DFT results

| crystal | experiment | functional | atomic volume [Å³ per atom] |
|---|---|---|---|
| bcc Nb | volume 17.98 Å³/atom (diffraction) | GFN1-xTB (tight binding) | 19.1 |